Calculated properties

Formula  Space group  Case  experiment  Functional  Remark  Result
Ca₂GeSe₄  Ama2  -  -  optB88-vdW  -  electron effective mass 0.43 m_e
Ag2Ni5  I4/mmm  -  -  r2SCAN meta-GGA  doubtful  formation energy 0.15 eV/atom
ZrTa₂Ru₆In₃  Cmmm  -  -  N12  -  formation energy -0.38 eV/atom
Zr3Cu2NiGa3  P-62m  -  -  HSE06 hybrid DFT  -  theoretical band gap 0.00 eV
beta-krypton difluoride  P4₂/mnm  external pressure of 1 GPa  -  BEEF-vdW  -  lowest optical phonon at the zone centre (negative if imaginary) 38.57 cm⁻¹
InAl2NAs2  P3m1  -1.5% biaxial strain in the (0001) plane  -  GGA-PBEsol  -  energy relative to the unstrained cell 5.145 meV/atom; mean in-plane stress, positive in tension -2.686 GPa
wurtzite zinc sulfide  P6₃mc  -1.5% uniaxial strain parallel to [11̄00]  unstrained ZnS (P63mc): band gap = 3.87 eV  HSE06 hybrid DFT  -  theoretical band gap 3.41 eV
CdZn₂HgSeTe₃  Cm  -  -  r2SCAN meta-GGA  -  density 6.214 g/cm³; mean distance to the nearest neighbour 2.614 Å; lattice constant a 8.787 Å; lattice constant b 8.752 Å; lattice constant c 6.293 Å; β of the conventional cell 90.24 °
FeCo₃Mn₄  Im3̄m  -  -  GGA-PBEsol  -  formation energy 0.05 eV/atom
tritin tetroxide  P2₁/c  -1% uniaxial strain parallel to [001]  -  HSE06 hybrid DFT  -  theoretical smallest direct gap 2.752 eV
Sr₂PtPd₃  R3̄m  (101̄0) biaxial strain, ε∥ = +1.6%, ε⊥ = 0  -  r2SCAN meta-GGA  -  mean distance to the nearest neighbour 2.944 Å; shortest distance from Sr to its first shell of neighbours 3.249 Å; longest distance from Sr to its first shell of neighbours 3.460 Å
Zn₂InGa  P4/mmm  -  -  DFT-LDA  -  volume 17.3 Å³/atom
ThCr2Si2-type SrCo₂Si₂  I4/mmm  (001) biaxial strain, ε∥ = +1%, ε⊥ = 0  -  r²SCAN+rVV10  -  theoretical band gap 0.00 eV
Ca2CdO3  Immm  -  -  HSE06 hybrid DFT  -  theoretical smallest direct gap 4.056 eV
Ti₃TaSi₂  Cmmm  -  -  SCAN  doubtful: it includes the strain energy of another functional's geometry  formation energy -0.53 eV/atom
Cu₃BiS₄  I4̄2m  -  -  r²SCAN+SOC  doubtful: it includes the strain energy of another functional's geometry  formation energy -0.28 eV/atom
W₃Mn  Fm3̄m  -  -  SevenNet-l3i5 (machine-learned potential)  -  longitudinal speed of sound in a polycrystal 4.408 km/s; transverse speed of sound in a polycrystal 1.801 km/s; elastic Debye temperature 247.3 K
Ti₄CuAg  Cmmm  -  -  r2SCAN meta-GGA  -  volume 16.2 Å³/atom
Rb₂InBiI₆  R3  external pressure of 4 GPa  -  GGA-PBEsol  -  density 5.686 g/cm³; mean distance to the nearest neighbour 3.094 Å; shortest distance from I to its first shell of neighbours 2.966 Å; longest distance from I to its first shell of neighbours 3.153 Å; change in volume -21.08 %
Mo₂IrRh  P4/mmm  (001) plane strained biaxially by +0.8%  -  GGA-PBEsol  -  density of states within about 0.2 eV of the Fermi level 0.523 states/eV per atom; mean Fermi velocity 6.865 10⁵ m/s; energy relative to the unstrained cell 2.926 meV/atom; mean in-plane stress, positive in tension 4.290 GPa
VSn₂S₃Se₃  R3  (0001) plane strained biaxially by +2.4%  -  optB86b-vdW  -  theoretical band gap 0.00 eV
Ba₂ReH₇  Cm  -  -  HISS+SOC  -  theoretical band gap 2.64 eV
Si₃Sn  Pm3̄m  -  -  HSE06 hybrid DFT  -  formation energy 0.78 eV/atom
Mg₃PbSe₄  I4̄2m  -  -  HSE06 hybrid DFT  -  theoretical smallest direct gap 2.955 eV